Simulation summary

| compound | space group | system | functional | remark | result | measured |
|---|---|---|---|---|---|---|
| ZnCu<sub>2</sub>SiTe<sub>2</sub>S<sub>2</sub> | Fmm2, orthorhombic | T = 300 K | DFT-r2SCAN | - | single-grain lattice thermal conductivity κ<sub>l</sub> (a axis, 100 nm grain) 2.9 W m⁻¹ K⁻¹; phonon thermal conductivity in the b direction inside one 100 nm grain 2.6 W m⁻¹ K⁻¹; intragrain lattice thermal conductivity along c for a grain size of 100 nm 1.8 W m⁻¹ K⁻¹ | - |
| ScSe<sub>2</sub> | C2/m, monoclinic | T = 600 K | DFT-r2SCAN | - | 100 × F<sub>cubic</sub>/F<sub>harmonic</sub> at classical thermal displacements 26; four-phonon percentage of the total scattering rate of heat-carrying phonons 7; wave-like tunneling share of κ<sub>L</sub> in percent 8 | - |
| barium nickel cobalt oxide BaNiCo3O8 | R-3m | - | r2SCAN+U | without LO-TO splitting | highest Γ-point phonon frequency 641 cm-1 | - |
| Ga<sub>2</sub>MnTeO<sub>8</sub> | Cmmm, orthorhombic | - | r2SCAN+U | - | √⟨u²⟩ per Cartesian component for Mn at 0 K 0.034 angstrom; √⟨u²⟩ per Cartesian component for Ga at 0 K 0.036 angstrom; √⟨u²⟩ per Cartesian component for Te at 0 K 0.027 angstrom; √⟨u²⟩ per Cartesian component for O at 0 K 0.052 angstrom | - |
| Sc<sub>3</sub>Si<sub>5</sub> | Fdd2, orthorhombic | - | DFT-r2SCAN | - | temperature coefficient of resistance (TCR) at 300 K 0.40 % per K; specific electrical resistance at 77 K 4.0 micro-ohm cm; 8 nm wire resistivity at 300 K along the best of three axes 44 micro-ohm cm; electronic mean free path λ at T = 300 K weighted by contribution to the current 6.4 nm; τ<sub>Drude</sub> (300 K) 12 fs; electronic thermal conductivity LσT at 300 K (Wiedemann–Franz) 20 W m⁻¹ K⁻¹ | - |
| Sn<sub>3</sub>Ba<sub>2</sub>O<sub>8</sub> | C2/m, monoclinic | hole transport | HSE06 + spin-orbit coupling | - | peak τ-scaled power factor σS²/τ at 300 K 9.3 ×10¹⁰ W/(m K² s); peak τ-scaled power factor σS²/τ at 600 K 15 ×10¹⁰ W/(m K² s); peak τ-scaled power factor σS²/τ at 900 K 20 ×10¹⁰ W/(m K² s) | - |
| HgGeSe | C2/m, monoclinic | - | HSE06 + spin-orbit coupling | - | intrinsic carrier density at 300 K 2.8e+20 cm⁻³; intrinsic carrier density at 600 K 3e+20 cm⁻³; intrinsic carrier density at 900 K 3.4e+20 cm⁻³ | - |
| SrBaGe | Pnma, orthorhombic | - | DFT-r2SCAN | - | pressure derivative of the highest mode frequency 5.9 cm-1/GPa; Grüneisen parameter of the highest-frequency mode 1.20; smallest Gruneisen parameter of phonon modes at 50 cm-1 and above 0.4; B<sub>0</sub> 28 GPa | - |
| La2NSeF | C2/m | electrons | r2SCAN + spin-orbit coupling | - | thermoelectric power (TEP) at 900 K with doping of 1e+18 per cubic centimetre -716 μV K⁻¹; thermoelectric power (TEP) at 900 K with doping of 1e+19 per cubic centimetre -518 μV K⁻¹; thermoelectric power (TEP) at 900 K with doping of 1e+20 per cubic centimetre -322 μV K⁻¹; thermoelectric power (TEP) at 900 K with doping of 1e+21 per cubic centimetre -139 μV K⁻¹ | - |
| SrZnOS | P63mc | - | DFT-r2SCAN | - | √⟨u²⟩ per Cartesian component for Sr at 298 K 0.097 angstrom; √⟨u²⟩ per Cartesian component for Zn at 298 K 0.103 angstrom; √⟨u²⟩ per Cartesian component for O at 298 K 0.097 angstrom; √⟨u²⟩ per Cartesian component for S at 298 K 0.092 angstrom | - |
| Ba3SiO | Pnma | at 300 K | r2SCAN+rVV10 | - | 100 × F<sub>cubic</sub>/F<sub>harmonic</sub> at classical thermal displacements 20; four-phonon percentage of the total scattering rate of heat-carrying phonons 12; wave-like tunneling share of κ<sub>L</sub> in percent 17 | - |
| MnZn<sub>4</sub>Te<sub>5</sub> | I-4, tetragonal | T = 300 K | r2SCAN+rVV10 | - | single-grain lattice thermal conductivity κ<sub>l</sub> (a axis, 100 nm grain) 4.4 W m⁻¹ K⁻¹; phonon thermal conductivity in the b direction inside one 100 nm grain 4.4 W m⁻¹ K⁻¹; intragrain lattice thermal conductivity along c for a grain size of 100 nm 4.2 W m⁻¹ K⁻¹ | - |
| Sc<sub>2</sub>Ba<sub>3</sub>S<sub>6</sub> | I4/mmm, tetragonal | - | r2SCAN+rVV10 | - | √⟨u²⟩ per Cartesian component for Ba at 298 K 0.107 angstrom; √⟨u²⟩ per Cartesian component for Sc at 298 K 0.087 angstrom; √⟨u²⟩ per Cartesian component for S at 298 K 0.117 angstrom | - |
| Ti<sub>2</sub>NiS<sub>4</sub> | C2/m, monoclinic | - | DFT-r2SCAN | - | volume 16 Å^3/atom | - |
| Sc<sub>3</sub>As<sub>2</sub>Se | Immm, orthorhombic | - | DFT-r2SCAN | - | minimum scandium–arsenic bond distance d<sub>min</sub> 2.69 angstrom; minimum scandium–selenium bond distance d<sub>min</sub> 2.73 angstrom | - |
| spinel Rh<sub>2</sub>NiS<sub>4</sub> | - | - | DFT-r2SCAN | - | net spin moment 0.0 μB/atom | - |
| CaBi2SnO6 | R3 | electrons | HSE06 + spin-orbit coupling | - | peak τ-scaled power factor σS²/τ at 300 K 11 ×10¹⁰ W/(m K² s); peak τ-scaled power factor σS²/τ at 600 K 20 ×10¹⁰ W/(m K² s); peak τ-scaled power factor σS²/τ at 900 K 24 ×10¹⁰ W/(m K² s) | - |
| trigonal V<sub>6</sub>C<sub>5</sub> | - | - | DFT-PBEsol | - | median phonon energy weighted by contribution to the resistivity at 77 K 30 meV | - |
| Cd<sub>3</sub>PCl<sub>3</sub> | P-3m1, trigonal | T = 300 K | r2SCAN+rVV10 | - | phononic part of the thermal conductivity for heat flow along the crystallographic a axis 0.98 W m⁻¹ K⁻¹; κ<sub>lat</sub> (b axis) 0.98 W m⁻¹ K⁻¹; κ<sub>ph</sub> ∥ c 0.63 W m⁻¹ K⁻¹ | - |
| In<sub>2</sub>Ba<sub>3</sub>O<sub>5</sub>Se | P4/mmm, tetragonal | - | DFT-r2SCAN | - | average on-site force constant of Ba 88 N/m; average on-site force constant of In 285 N/m; average on-site force constant of O 139 N/m; average on-site force constant of Se 51 N/m | - |
| SmSF | P4/nmm, tetragonal | - | DFT-r2SCAN | - | volume 17 Å^3/atom | volume 17.29 Å³/atom (diffraction) |
| In<sub>2</sub>Sr | P6<sub>3</sub>/mmc, hexagonal | CB electrons | HSE06 + spin-orbit coupling | - | peak τ-scaled power factor σS²/τ at 300 K 12 ×10¹⁰ W/(m K² s); peak τ-scaled power factor σS²/τ at 600 K 40 ×10¹⁰ W/(m K² s); peak τ-scaled power factor σS²/τ at 900 K 69 ×10¹⁰ W/(m K² s) | - |
| SnAu<sub>2</sub>BaSe<sub>4</sub> | C222<sub>1</sub>, orthorhombic | - | r2SCAN+rVV10 | without LO-TO splitting | highest Γ-point phonon frequency 234 cm-1 | - |
| In<sub>3</sub>S<sub>4</sub> | Fd-3m, cubic | inner-shell 2p electrons of S atoms, reference: 2H-TaS2, in space group 194 | DFT-r2SCAN | - | BE relative to E<sub>F</sub> 162.10 eV; XPS chemical shift 1.29 eV; initial-state shift 1.54 eV; final-state contribution to the core-level shift -0.25 eV | - |